Rb3I2ClF6 (C2/m) | DFT (PBEsol) (remark: doubtful) | hole effective mass (harmonic mean over directions): 5.922 m0
ScNbO4 (F-43m), on the lattice of AlNbO4 | DFT (PBEsol) (remark: without LO-TO splitting) | highest phonon wavenumber at q = 0 (without LO–TO splitting): 1213 1/cm
monoclinic CdHgSe3Zn (No. 8) | DD-r²SCANH | theoretical direct gap E_g,dir: 1.220 eV
Cs2K2BeAs2 (R-3m) | DFT (PBEsol) (remark: doubtful) | static dielectric constant ε_0: 9.0
trigonal AlAs2Ga2P (No. 156) | PET-OMat-S (machine-learned potential) | second-order elastic constant C44: 36.20 GPa | Poisson's ratio (Hill): 0.242 | Vickers hardness predicted by an empirical model: 6.246 GPa | longitudinal sound speed in the polycrystalline material: 5.362 km s⁻¹ | transverse sound velocity v_t of the polycrystalline aggregate: 3.127 km s⁻¹ | Debye characteristic temperature from elastic data: 364.6 K
hexagonal strontium nickelate (No. 186) | r2SCAN meta-GGA | hole effective mass (harmonic mean over directions): 4.048 m0
Ti3Sn2S5Se5 (P3m1) | r²SCAN+rVV10 | mean atomic volume: 22.4 Å3/atom
orthorhombic GaMoNbSc (No. 35) | HSE03 | theoretical band-gap energy: 0.00 eV
rhombohedral BBa2IN2 (No. 166) | DFT (PBEsol) (remark: without LO-TO splitting) | highest phonon wavenumber at q = 0 (without LO–TO splitting): 1707 1/cm
monoclinic ordered Ge0.75Si0.25O2 (No. 10) | HSE06 hybrid DFT | theoretical band-gap energy: 4.36 eV
bct Si (I4/mmm), at 4 GPa | DFT (PBEsol) | mean atomic volume: 20.3 Å3/atom; vs observed: Si (Fd-3m) at ambient pressure: volume = 20.02 Å³/atom (diffraction)
CaIrO3-type magnesium metasilicate, +2% axial strain along [010] at fixed cross-section | DFT (PBEsol) | energy relative to the unstrained structure: 4.026 meV atom⁻¹ | longitudinal stress in uniaxial tension (+) or compression (−): 7.781 GPa